Calculated properties

CrP2O7 in P21 by DFT-r2SCAN → crystal density 3.04 g cm⁻³, ΔE vs. competing phases 10 meV per atom, E_coh per atom 5.25 eV atom⁻¹
α-bismuth trioxide by Boltzmann equation in r²SCAN+rVV10 → fraction of the phonon thermal conductivity carried by interband tunneling at 300 K (r2SCAN BTE) 19.35 %, r2SCAN Boltzmann-transport lattice thermal conductivity anisotropy (highest/lowest direction) at 300 K 1.50, lowest directional κL at 300 K (r2SCAN, phonon BTE) 1.70 W/m·K, average frequency-normalised phonon linewidth at 300 K (Boltzmann transport, r2SCAN) 4.19 %, r²SCAN+rVV10 κl,avg at T = 300 K 2.13 W/m·K
CoSbS in P213 by DFT-r2SCAN → crystal density 7.12 g cm⁻³, ΔE vs. competing phases 21 meV per atom, E_coh per atom 3.73 eV atom⁻¹; vs expt.: density = 7.08 g/cm³ (ullmannite type, 298 K, high-pressure modification, X-ray density)
sarcopside Fe3(PO4)2 in P21/c by r²SCAN+U → mean atomic volume 11.7 Å³/atom; vs expt.: volume = 11.52 Å³/atom (60 K, diffraction)
orthorhombic thallic phosphate in Cmcm, #63 by DFT-HSE06 → calculated lowest direct bandgap 2.97 eV, calculated Eg (with SOC) 2.56 eV
orthorhombic LaS₅ in Cmcm, #63 by r²SCAN+D4 → net magnetization 0.00 μB per atom
tetragonal RhTaO₄ in I4₁md, #109 by DFT-r2SCAN → mean atomic volume 11.2 Å³/atom
orthorhombic lithium gallium oxide in Pna2₁, #33 by G0W0 from r²SCAN → calculated difference between the direct and fundamental G0W0 band gaps without excitonic effects 0.00 eV
monoclinic tellurium pentoxide in P2₁, #4 by r²SCAN+rVV10 → bulk modulus K 56 GPa
rhombohedral Lu₆MoO₁₂ by DFT-r2SCAN → mean atomic volume 12.7 Å³/atom
anti-ThCr2Si2-type La₂BiO₂ by DFT-r2SCAN → optical transmission window width above the lowest-energy plasmon 0.62 eV, width of the photon-energy range with indefinite permittivity 1.66 eV, metric chroma (C*) 29, L* colour parameter 45, CIE a* 27, yellowness (b*) -11
tetragonal SrCo₂Ge₂ in I4/mmm, #139 by r²SCAN+rVV10 (remark: the magnetic order is undecided) → net magnetization 0.00 μB per atom
monoclinic nitrosyl bromide in P2₁/c, #14 by optB86b-vdW → mean atomic volume 20.2 Å³/atom
K2PtAs2 in Cmcm, (130) surface by DFT-r2SCAN (remark: may be polar) → surface energy 0.39 J/m²
AlZr4N3 in P63/mmc by DFT-r2SCAN → electrical resistivity of a square nanowire 8 nm wide at 300 K (r2SCAN, with any SOC correction) 79.5 μΩ·cm, Drude momentum relaxation time of electrons at 300 K in r2SCAN, with any spin-orbit coupling correction included 11.5 fs, Ziman resistivity ρe-ph at T = 77 K (r²SCAN plus SOC correction, if any) 5.61 μΩ·cm, plasma frequency (r2SCAN, with any SOC correction) 2.58 eV, temperature coefficient of the phonon-limited resistivity at 300 K (r2SCAN, with any spin-orbit correction) 0.438 % per K, ρ_max/ρ_min over directions (r2SCAN, SOC-corrected where applicable) 1.15
AlSiP in R3m, temperature: 300, mass of: P, mass: 74.9 by Boltzmann equation in r²SCAN, with P's mass set to 74.9 → relative coherence contribution to the lattice thermal conductivity at 300 K (BTE, r2SCAN, one element's mass changed) 0.10 %, relative weight of four-phonon processes in the scattering of heat-conducting phonons at 300 K after changing the mass of one atomic species (r2SCAN Boltzmann transport) 8.2 %, phonon mean free path at 50% cumulative lattice thermal conductivity at 300 K (BTE, r2SCAN, one element's mass changed) 327.5 nm, BTE-calculated LTC along the a axis at 300 K using r2SCAN with one element assigned a different mass 76.80 W/m·K, b-axis lattice thermal conductivity at 300 K (BTE, r2SCAN) with the atomic mass of one element changed 76.80 W/m·K, κL along c at 300 K (r2SCAN BTE, mass of one atomic species changed) 47.42 W/m·K
tetragonal V₅Mn₄Ru in P4/mmm, #123 by DFT-r2SCAN → crystal density 7.19 g cm⁻³, ΔE vs. competing phases 10 meV per atom, E_coh per atom 4.50 eV atom⁻¹, electronic DOS g(EF) 0.63 per eV per atom
monoclinic HfTi₂N in C2/m, #12, spin-orbit: if heavy by the Boltzmann equation for a metal (on r²SCAN's electron-phonon coupling, with PBEsol's spin-orbit correction) → r2SCAN electron-phonon resistivity at 300 K, SOC-corrected where applicable 63.88 μΩ·cm, electrical resistivity due to phonon scattering at 300 K in the direction of highest conductivity (r²SCAN plus any spin-orbit coupling correction) 53.23 μΩ·cm, ρ_max/ρ_min over directions (r2SCAN, SOC-corrected where applicable) 1.84, electron λ_mfp (300 K, r2SCAN, any SOC correction applied) 3.3 nm, Drude relaxation time at 300 K 12.2 fs, electrical resistivity of a square nanowire 8 nm wide at 300 K (r2SCAN, with any SOC correction) 73.9 μΩ·cm
tetragonal Cs₃CoBr₅ in I4/mcm, #140 by r²SCAN+U → crystal density 3.98 g cm⁻³, ΔE vs. competing phases -5 meV per atom
tetragonal silver aluminium telluride in P4̄m2, #115 by DFT-r2SCAN → crystal density 5.27 g cm⁻³, ΔE vs. competing phases 30 meV per atom, E_coh per atom 3.16 eV atom⁻¹
rhombohedral Mo₃N₂ in R3̄m, #166, (011̄2) slab by DFT-r2SCAN → vacuum work function 4.33 eV
zirconium tin carbide MAX phase by r²SCAN, Reuss's bound at 300 K → Reuss bulk modulus KR at 300 K (r2SCAN) 131.3 GPa
rhombohedral strontium orthoarsenate in R3̄m, #166 by DFT-r2SCAN → calculated energy gap 5.03 eV
C36 MgNi₂ in P6₃/mmc, #194, wavelength: 1000, thickness: 10 by r²SCAN+rVV10, from the optical spectrum → free-carrier plasma frequency ωp 3.48 eV